Calculated properties

| formula | space group | case | method | remark | result | expt. |
|---|---|---|---|---|---|---|
| ordered Ta0.5Nb0.5HfGe2 | Pmmm, #47 | +2.4% biaxial strain in the (001) plane, other dimensions held | DFT-PBEsol | - | calculated band gap 0.0 eV | - |
| Sr2N | R-3m | +0.5% uniaxial strain along [0001] | DFT-r2SCAN | - | calculated band gap 0.0 eV | - |
| MgZnCl4 | C2/m | +1.6% biaxial strain in the (100) plane, other dimensions held | PBE+D3(BJ) | - | E_strain 3.222 meV atom⁻¹; half-trace of the in-plane stress tensor (compression negative) 1.430 GPa | - |
| ordered Na0.5Li0.5BiO3 | Cmmm, #65 | on the lattice of NaLiNb2O6 | DFT-PBEsol | - | electronic DOS in a window of about ±0.2 eV centered on the Fermi energy 0.023 states/eV per atom | - |
| cubic BaTiO3 | Pm-3m, #221 | +0.75% biaxial strain in the (001) plane | DFT-PBEsol | - | density ρ 6.073 g/cm³; mean nearest-neighbour distance 2.159 Å; shortest bond length from Ti to its first coordination sphere 1.981 Å; largest Ti–ligand distance in the first coordination shell 2.006 Å; lattice strain Δd/d0 of the (001) planes -0.507 % | unstrained BaTiO3 (cubic, Pm-3m): density = 6.02 g/cm³ |
| Fe3Co2Ni | P4/mmm | - | PET-OMat-S (machine-learned potential) | - | formation enthalpy 0.0 eV atom⁻¹ | - |
| Mo3ReS5Se3 | P3m1, #156 | - | DFT (LDA) | - | total magnetic moment per atom 0.0 Bohr magnetons per atom | - |
| fluorite-type PtAl2 | - | - | DFT-PBEsol | - | density ρ 8.071 g/cm³; mean nearest-neighbour distance 2.553 Å; cell parameter a 5.896 Å; avg. NN distance at the Al site (4 neighbors) 2.553 Å | density = 7.963 g/cm³ (X-ray), a = 5.92 Å (cF12) |
| CdSnO2 | P4mm, #99 | - | SevenNet-0+D3(BJ) (machine-learned potential) | - | V/N 16 Å³/atom | - |
| Ge3C | C2/m | -1% biaxial strain in the (010) plane | DFT (LDA) | - | electronic DOS in a window of about ±0.2 eV centered on the Fermi energy 0.057 states/eV per atom | - |
| ordered Si0.875Ge0.125 | P-43m, #215 | - | PET-OMat-S (machine-learned potential) | - | V/N 21 Å³/atom | - |
| Li2NbBiSe6 | R-3, #148 | at 1.5 GPa | DFT-PBEsol | - | cell parameter a 6.230 Å; cell parameter along the c axis 19.10 Å; density ρ 6.126 g/cm³; mean nearest-neighbour distance 2.589 Å; shortest bond length from Nb to its first coordination sphere 2.553 Å; largest Nb–ligand distance in the first coordination shell 2.553 Å | - |
| CdAlGaS4 | I-4, #82 | -3% biaxial strain in the (110) plane | DFT-PBEsol | - | cell parameter along the c axis 9.853 Å; density ρ 3.745 g/cm³; mean nearest-neighbour distance 2.294 Å; lattice strain Δd/d0 of the (110) planes 2.255 % | - |
| Li2MnO2 | P-3m1 | +1% uniaxial strain along [0001] | PBE+U | - | largest on-site spin moment 4.539 μ_B | - |
| ScTaO4 | Cmmm, #65 | - | DFT-PBEsol | - | largest Ta–ligand distance in the first coordination shell 2.016 Å | - |
| LiNbO3 | C2/m, #12 | +2% biaxial strain in the (001) plane | DFT-PBE | - | E_strain 5.745 meV atom⁻¹; half-trace of the in-plane stress tensor (compression negative) 3.725 GPa | - |
| Nb4AlN5 | C2/m, #12 | - | DFT-r2SCAN | - | electronic DOS in a window of about ±0.2 eV centered on the Fermi energy 0.331 states/eV per atom | - |
| cubic perovskite KZnF3 | Pm-3m, #221 | -0.8% uniaxial strain along [001] | DFT-HSE06 | - | calculated direct gap Eg,dir 7.403 eV | - |
| Li2SrSnS4 | I-42m, #121 | at 1 GPa | optB88-vdW | - | electron effective mass 0.70 m0 | - |
| LiAgP2S6 | C2, #5 | -1.5% biaxial strain in the (010) plane, other dimensions held | DFT-PBE | doubtful | hole effective mass (harmonic mean over directions) 0.975 m0 | - |
| ordered Hf0.5Zr0.5NBr | - | two-dimensional crystal | HSE06@PBE | - | electron affinity (EA) 3.8 eV | - |
| Cd4ZnTe5 | Cm | - | MACE-MPA-0 (machine-learned potential) | - | compression modulus 36 GPa | - |
| BaPtSi | P2_13, #198 | - | DFT-PBEsol | - | density ρ 8.200 g/cm³; mean nearest-neighbour distance 2.630 Å; cell parameter a 6.634 Å; avg. NN distance at the Si site (3 neighbors) 2.380 Å | a = 6.624 Å (single crystal, 293 K, single-crystal X-ray diffraction) |
| RbCdSb | P4/nmm, #129 | - | PET-OMAD-S+D3(BJ) (machine-learned potential) | - | wavenumber of the lowest-lying optical phonon at the Brillouin zone centre (negative if imaginary) 39.24 cm-1 | - |
| LiLaRu2O6 | P4/mmm, #123 | - | SevenNet-l3i5 (machine-learned potential) | - | c44 14.89 GPa; Poisson's ratio from the Hill-averaged bulk and shear moduli 0.413; isotropic aggregate VP 5.917 km s⁻¹; vt (polycrystal) 2.281 km s⁻¹; elastic Debye temperature θD 333.4 K | - |
| δ2-MoN | - | +2.25% uniaxial strain along [0001] | DFT-PBEsol | doubtful | E_strain 10.10 meV atom⁻¹ | - |
| TiTaRu2 | Fm-3m, #225 | - | DFT-PBEsol | without LO-TO splitting | maximum zone-center phonon frequency (no LO-TO splitting) 221 cm-1 | - |
| Pb2SnS2Te | Immm, #71 | -3% biaxial strain in the (001) plane | mBJ | doubtful: the gap is so narrow that the bands may be crossed or inverted | calculated direct gap Eg,dir 0.374 eV | - |
| ordered Ba0.5Ca0.5TiO3 | P4/mmm, #123 | +1.5% biaxial strain in the (001) plane, other dimensions held | rigid-ion Morse (force field) | - | wavenumber of the lowest-lying optical phonon at the Brillouin zone centre (negative if imaginary) 82.65 cm-1 | - |
| ordered CuIn0.5Ga0.5O2 | P-3m1, #164 | - | SevenNet-0 (machine-learned potential) | - | G_VRH 31.35 GPa; aggregate Young's modulus Y (VRH) 87.43 GPa; c11 165.8 GPa; c12 93.89 GPa; c13 107.7 GPa; c33 380.6 GPa | - |
| MgAlCH | P4/mmm | +1.5% uniaxial strain along [110] | DFT-PBEsol | - | cell parameter a 3.033 Å; cell parameter along the c axis 4.320 Å; density ρ 2.688 g/cm³; mean nearest-neighbour distance 2.120 Å; shortest bond length from Al to its first coordination sphere 2.120 Å; largest Al–ligand distance in the first coordination shell 2.169 Å | - |
| Pb2TiSnO6 | Pmm2, #25 | +1.5% biaxial strain in the (100) plane | revPBE | - | calculated direct gap Eg,dir 1.657 eV | - |